According to DFT-LDA, CuAu-ordered CuInS2 (P-4m2) has a cell volume per atom of 20.2 Å³ per atom. Measurements on CuInS2 (I-42d) find a volume of 21.20 Å³/atom (diffraction).
According to B1WC, Cd2ZnSeTe2 (I-4m2) (+3.6% shear strain between [001] and [100]) (remark: doubtful: the k-mesh, or the interpolation on it, may be too coarse) has a calculated band gap of 1.32 eV.